Calculated properties

[SevenNet-l3i5 (machine-learned potential)] SrCaTa2O6 (Imm2): V/N = 13.0 Å^3/atom
[PBE] Sb2S2Te (I4/mmm), at 6 GPa: V/N = 23.4 Å^3/atom
[PBEsol] BaMnSb2 (I4/mmm), +2% biaxial strain in the (001) plane: V/N = 29.3 Å^3/atom; vs expt.: unstrained BaMnSb2 (I4/mmm): volume 31.22 Å³/atom (diffraction)
[r2SCAN] D022 TaGa3, at 3 GPa: V/N = 15.3 Å^3/atom; vs expt.: TaGa3 (I4/mmm) at ambient pressure: volume 16.05 Å³/atom (diffraction)
[PBEsol] CoSi (Fm-3m): V/N = 12.2 Å^3/atom
[PBE] Mo2S3 (P2_1/m): V/N = 16.7 Å^3/atom; vs expt.: volume 16.48 Å³/atom (diffraction)
[GFN1-xTB (tight binding)] ordered CuCl0.75Br0.25 (P3m1), +1.2% uniaxial strain along [1-100]: V/N = 21.8 Å^3/atom
[PBEsol] Sn3Ge3N8 (R3), -1.6% biaxial strain in the (0001) plane: V/N = 12.7 Å^3/atom
[PET-OMat-S (machine-learned potential)] GeSiN2O (P2_1), +1.5% biaxial strain in the (100) plane: V/N = 13.4 Å^3/atom
[LDA] cubic perovskite BaGeO3, at 8 GPa: V/N = 11.2 Å^3/atom
[r²SCAN+D3(BJ)] BiSeI (Pnma): V/N = 33.2 Å^3/atom; vs expt.: volume 32.34 Å³/atom (293 K, diffraction)
[r2SCAN] CaIrS2O (Cmcm), at 7.5 GPa: V/N = 15.2 Å^3/atom
[PBE+D3] InAlN2 (P3m1): V/N = 13.0 Å^3/atom
[r2SCAN] HfTi2SiO8 (Pm), -1.5% uniaxial strain along [010]: V/N = 10.2 Å^3/atom
[PBE] InP: V/N = 26.4 Å^3/atom; vs expt.: volume 25.03 Å³/atom (diffraction)
[PBEsol] SiPb (I-4m2): V/N = 23.4 Å^3/atom
[r2SCAN] C14 Laves phase CaLi2: V/N = 28.5 Å^3/atom; vs expt.: volume 28.97 Å³/atom (diffraction)
[SevenNet-l3i5 (machine-learned potential)] Cd3HgS3Se (Pm), -1.5% uniaxial strain along [001]: V/N = 27.2 Å^3/atom
[PBEsol] PbCdSSe (Pmm2): V/N = 31.3 Å^3/atom
[MACE-MPA-0 (machine-learned potential)] BNbC2 (R3m) (remark: doubtful: it relaxed to a cell whose proportions differ from the given one's by over 8%): V/N = 9.8 Å^3/atom
[PBEsol] MnCoPdNi (Pmmm), -0.5% biaxial strain in the (001) plane: V/N = 11.9 Å^3/atom
[revPBE+D3(BJ)] Se (P3_121), -2.25% biaxial strain in the (0001) plane: V/N = 23.3 Å^3/atom; vs expt.: unstrained Se (P3221): volume 27.10 Å³/atom (diffraction)
[PBEsol] Ag6NAs (P-6m2): V/N = 16.5 Å^3/atom
[PET-OMAD-S+D3(BJ) (machine-learned potential)] Hf2ZrSe6 (P-3m1): V/N = 22.5 Å^3/atom
[LDA] ordered GeS0.5Se0.5 (Amm2): V/N = 19.9 Å^3/atom
[PBEsol+U] HfSiO4 (F-43m): V/N = 22.8 Å^3/atom; vs expt.: HfSiO4 (I41/amd): volume 10.73 Å³/atom (diffraction)
[MACE-MPA-0 (machine-learned potential)] HfZr2GeO8 (P-4m2): V/N = 11.4 Å^3/atom
[PBE] ErFeC4 (I4/mmm): V/N = 9.1 Å^3/atom
[SevenNet-l3i5 (machine-learned potential)] NbTi3O8 (P63mc): V/N = 12.2 Å^3/atom
[LDA] wurtzite BP, at 2.5 GPa: V/N = 11.2 Å^3/atom; vs expt.: BP (F-43m) at ambient pressure: volume 11.77 Å³/atom (diffraction)
[PET-OMat-S (machine-learned potential)] Al (Fmmm): V/N = 18.6 Å^3/atom; vs expt.: Al (Fm-3m): volume 16.60 Å³/atom (diffraction)
[LDA] TlSbPF (R3m) (remark: doubtful: it relaxed to a cell whose proportions differ from the given one's by over 8%): V/N = 21.5 Å^3/atom